Crystal; Symmetry; Method; Remark; Result; lab value
SrAl2S4; I422; HSE06; -; calculated direct gap E_g^dir 5.00 eV; -
orthorhombic Al2 K2 O10 Si3; Fdd2, #43; HSE06; -; calculated direct gap E_g^dir 6.41 eV; -
tetragonal Mg4 Na1 O12 V3; I-42d, #122; r2SCAN; -; calculated direct gap E_g^dir 3.76 eV; -
BaAuTeF; P4/nmm; HSE06; -; calculated direct gap E_g^dir 1.46 eV; -
rhombohedral Ca1 O6 Pb2 Te1; R-3, #148; HSE06; -; calculated direct gap E_g^dir 4.29 eV; -
monoclinic Ac1 C2 Cs1 O6; C2/c, #15; r2SCAN; -; calculated direct gap E_g^dir 5.75 eV; -
trigonal Br2 Ge4 In1 Se1; P-3m1, #164; r2SCAN+rVV10; -; calculated direct gap E_g^dir 0.75 eV; -
monoclinic Cd1 O6 V2; C2/m, #12; PBE0; -; "calculated direct gap E_g^dir 5.07 eV; theoretical density 3.97 g/cm³"; density 4280 kg/m³
hexagonal Li2 Se2; P63/mmc, #194; HSE06; -; calculated direct gap E_g^dir 1.09 eV; -
cubic Mg1 Sc2 Te4; Fd-3m, #227; HSE06; -; calculated direct gap E_g^dir 1.13 eV; -
rhombohedral Ag3 Br1 Cu1 I3; R3m, #160; HSE06; -; calculated direct gap E_g^dir 2.32 eV; -
pyrite-type SiN2; -; HSE06; -; calculated direct gap E_g^dir 7.33 eV; -
cubic Ac1 Bi1 F6; Pm-3, #200; HSE06; -; calculated direct gap E_g^dir 5.79 eV; -
tetragonal Br4 Te1 W1; I4, #79; HSE06; -; calculated direct gap E_g^dir 1.82 eV; -
cubic As1 Ca1 Na1; F-43m, #216; r2SCAN; -; calculated direct gap E_g^dir 2.25 eV; -
beta-B2O3; -; r2SCAN; -; calculated direct gap E_g^dir 9.66 eV; -
Lu2Sn2O7; Fd-3m; HSE06; -; calculated direct gap E_g^dir 4.42 eV; -
PbCN2; Pnma; HSE06; -; "calculated direct gap E_g^dir 2.88 eV; calculated band gap with SOC 2.40 eV"; -
tetragonal Mg1 O6 Ta2; P42/mnm, #136; HSE06; -; calculated direct gap E_g^dir 4.48 eV; optical gap 4.28 eV (at an unstated temperature, from the absorption edge in transmission, on a single crystal)
monoclinic Cs1 H1 O4 W1; P21/c, #14; HSE06; -; calculated direct gap E_g^dir 6.38 eV; -
orthorhombic Br1 Cr2 I1 Se2; Pmmm, #47; HSE06; -; calculated direct gap E_g^dir 0.64 eV; -
tetragonal As1 Nd1 O1 Zn1; P4/nmm, #129; HSE06; 4f levels left out; calculated direct gap E_g^dir 1.50 eV; band gap 1.9 eV (optical)
MnAgSb; P4/nmm; r2SCAN; -; calculated direct gap E_g^dir 0.93 eV; -
orthorhombic Br1 Ge1 I1; Pmmn, #59; HSE06; -; calculated direct gap E_g^dir 2.34 eV; -
rhombohedral B1 P1; R3m, #160; PBE0; -; "calculated direct gap E_g^dir 4.55 eV; theoretical density 3.00 g/cm³"; "B1 P1 (F-43m): smallest direct gap 4.25 eV (film, photo- and electroreflectance); B1 P1 (cubic, F-43m): density 2.97 g/cm³"
cubic Be4 Na10 O17 Si4; P-43m, #215; HSE06; -; calculated direct gap E_g^dir 6.32 eV; -
triclinic Re4 S5 Se3; P1, #1; HSE06; -; calculated direct gap E_g^dir 1.68 eV; -
rhombohedral Mg1 O6 Si2 Zn1; R-3, #148; HSE06; -; calculated direct gap E_g^dir 5.95 eV; -
Ba2YbNbO6; Fm-3m; r2SCAN; -; calculated direct gap E_g^dir 1.05 eV; -
hexagonal Al3 As4 Cd1 Li1; P63mc, #186; HSE06+D3; -; "calculated direct gap E_g^dir 2.10 eV; theoretical density 4.37 g/cm³; energy above the convex hull of competing phases 66 meV atom⁻¹"; -
monoclinic Cl6 Dy1 Na3; P21/c, #14; HSE06; 4f levels left out; calculated direct gap E_g^dir 6.76 eV; -
monoclinic H1 K2 Nb1 O4; Pc, #7; PBE0; -; "calculated direct gap E_g^dir 5.39 eV; theoretical density 3.49 g/cm³"; -